Calculated properties

HSE06 gives cubic InPd<sub>3</sub> (space group #221) (+1% uniaxial strain along [001]) a D(E) averaged from about 0.2 eV below to about 0.2 eV above E<sub>F</sub> of 0.474 states/eV per atom, a Fermi velocity averaged over the Fermi surface of 5.380 10⁵ m/s, a strain energy E<sub>s</sub> of 0.179 meV per atom and a uniaxial stress (+ tensile, − compressive) of 0.366 GPa.

PET-OMat-S (machine-learned potential) predicts that rhombohedral NiPtSi<sub>4</sub> (space group #166) has a frequency of the lowest Γ-point optical mode (negative values denote imaginary frequencies) of 54.64 cm-1.

r2SCAN gives cubic AuK<sub>3</sub>CsCl<sub>3</sub> (space group #221) (-1.5% biaxial strain in the (111) plane) a strain energy E<sub>s</sub> of 1.005 meV per atom and a mean in-plane stress σ<sub>∥</sub> (positive = tensile) of -0.298 GPa.

HISS gives Al₂Cu₂PtIrTa₂ (space group P4̄m2) a D(E) averaged from about 0.2 eV below to about 0.2 eV above E<sub>F</sub> of 0.320 states/eV per atom.

PBEsol gives W2IrRh (space group Pmm2) a frequency of the lowest Γ-point optical mode (negative values denote imaginary frequencies) of 94.70 cm-1, a λ of 0.442 and a conduction-electron mean free path at room temperature of 7.517 nm.

PBEsol gives KAuCl₂ (space group C2/m, no. 12) a lattice constant a of 8.666 Å, a length of lattice vector b of 4.913 Å, a c of 7.537 Å, a crystallographic density D<sub>x</sub> of 3.390 g/cm^3, an average nearest-neighbour interatomic distance of 2.473 Å and an avg. distance from Au to its 2 NNs of 2.253 Å.

PBEsol predicts that rocksalt silver chloride has an atomic volume of 20.2 A^3/atom. When it is measured, the volume is 21.33 Å³/atom (diffraction).

PBEsol+DMFT gives MgCoO2 (space group P4/mmm) (remark: not the ground state) a maximum long-time d-shell magnetic moment in the paramagnetic phase of 2.863 μB and a largest instantaneous d-shell magnetic moment of 2.885 μB.

HSE06 predicts that Ba2Zn4Bi3P (space group C222) (+3% biaxial strain in the (001) plane, other dimensions held) has a mean in-plane stress σ<sub>∥</sub> (positive = tensile) of 2.806 GPa.

PET-OMAD-S (machine-learned potential) predicts that orthorhombic Ni<sub>6</sub>CuNb (space group #65) (-3% biaxial strain in the (001) plane) has a frequency of the lowest Γ-point optical mode (negative values denote imaginary frequencies) of 121.9 cm-1.

PET-MAD-S 1.6 (machine-learned potential) gives triclinic Cu<sub>2</sub>TlCsBr<sub>3</sub>Cl (space group #1) an enthalpy of formation of -1.04 eV atom⁻¹.

r2SCAN predicts that monoclinic ordered Rb<sub>0.5</sub>K<sub>0.5</sub>TlCu<sub>2</sub>Te<sub>2</sub> (space group #12) has an enthalpy of formation of -0.45 eV atom⁻¹.